Calculated properties

* Bi₃Cu₃Ni₂ (C2/m): r²SCAN+rVV10 average volume per atom 18.3 A^3/atom
* (0001) Ru₃H surface (P6₃22): r²SCAN surface energy 1.71 J m⁻²
* Zr2Nb4Mn7 (R-3m), (10-11) surface: r²SCAN surface energy 2.04 J m⁻²
* MoNSeO₇ (P1̄): r²SCAN+rVV10 formation energy from the elements -1.11 eV per atom
* VMnSiO₄ (Pnma): r²SCAN+U spin-spiral stabilization energy relative to the most stable collinear configuration 0.0 meV per magnetic atom, twist rate of the spin spiral 0 ° per nm, spin-spiral turn angle between the closest neighbors that turn, measured from collinear alignment 0.00 deg, share of the cost of twisting the spins removed by exchange frustration 60 %
* Al₈Pd₃CoFe₄ (I4/mmm): r²SCAN+rVV10 theoretical density 6.60 g/cm^3, energy relative to competing phases 34 meV atom⁻¹, E_coh per atom 4.74 eV per atom, N(EF) 0.26 per eV per atom
* Mo₂Ti₅ (R3̄m): r²SCAN site magnetic moment (max.) 0.82 Bohr magnetons, magnetization 0.07 T, unsigned degree of spin polarisation at EF 13 %, min(E_non-FM) − EFM 22 meV per magnetic atom
* NiP (Pbca), (111) surface, no spin: r²SCAN vacuum work function 5.12 eV
* Y2C3Sb (P21/c): r²SCAN+rVV10 average volume per atom 18.1 A^3/atom
* MnAg₂Se₃S (P2₁/c): r²SCAN+rVV10 (remark: the magnetic order is undecided) magnetic moment per atom 0.43 μB/atom
* GaIrCr (P6̄2m): r²SCAN bulk modulus B 182 GPa
* ZnMn₃ (Pmmn): r²SCAN modulus of rigidity (G) 56 GPa, tensile modulus 137 GPa
* Ir₂BiO₆ (P3̄1m): r²SCAN theoretical density 9.91 g/cm^3, energy relative to competing phases 66 meV atom⁻¹, E_coh per atom 4.68 eV per atom
* MoSrSiO₆ (P2): r²SCAN magnetic moment per atom 0.00 μB/atom
* HfY₃SrN₅ (P2₁/m): r²SCAN average volume per atom 14.5 A^3/atom
* MgVO2 (I41/amd): r²SCAN modulus of rigidity (G) 113 GPa, tensile modulus 280 GPa
* Pt3AlO2 (P-3m1): r²SCAN theoretical density 14.71 g/cm^3, energy relative to competing phases 23 meV atom⁻¹, E_coh per atom 5.83 eV per atom, N(EF) 0.58 per eV per atom
* Li4NbV2Mo5N12 (P321): r²SCAN formation energy from the elements -0.96 eV per atom
* BaSc2O4 (Fd-3m): PBEsol average volume per atom 14.8 A^3/atom [expt.: BaSc2O4 (C2/c): volume = 14.01 Å³/atom (diffraction)]
* FeCsSiO₄ (P6₃): r²SCAN site magnetic moment (max.) 3.73 Bohr magnetons, magnetization 0.00 T, min(E_non-FM) − EFM -17 meV per magnetic atom
* GaNiF₅ (Immm): r²SCAN+U average volume per atom 12.3 A^3/atom
* InGe₃N₅ (Pc): r²SCAN theoretical density 5.60 g/cm^3, energy relative to competing phases 34 meV atom⁻¹, E_coh per atom 4.34 eV per atom
* Zn₂Ba₃O₅ (P2₁/c): r²SCAN theoretical density 5.97 g/cm^3, energy relative to competing phases 13 meV atom⁻¹, E_coh per atom 4.69 eV per atom
* GaCo₃Mn₂ (Cmmm): r²SCAN formation energy from the elements -0.17 eV per atom
* MnInO₃ (indium manganite) (R3m): r²SCAN (remark: the magnetic order is undecided) site magnetic moment (max.) 3.12 Bohr magnetons, magnetization 0.00 T [expt.: MnInO3 (hexagonal manganite, P63cm): ordered moment = 3.25 μB (for Mn, 1.5 K, neutron powder diffraction)]
* Hf2VN4 (P63/mmc): r²SCAN calculated bandgap 0.00 eV
* AlIn₂O₄ (P2/m): r²SCAN theoretical density 6.19 g/cm^3, energy relative to competing phases 49 meV atom⁻¹, E_coh per atom 5.06 eV per atom, N(EF) 0.03 per eV per atom
* MgK₂GeTe₄ (I4̄2m): HSE06 calculated bandgap 1.43 eV
* V₂RuO₅ (P1): r²SCAN+U average volume per atom 10.3 A^3/atom
* (112̄0) AlSiCN surface (P3m1): r²SCAN ionization potential 5.35 eV
* InNiO₃ (P4/mbm): r²SCAN+U formation energy from the elements -1.20 eV per atom
* Sn₂InCo (Cmcm): r²SCAN formation energy from the elements 0.04 eV per atom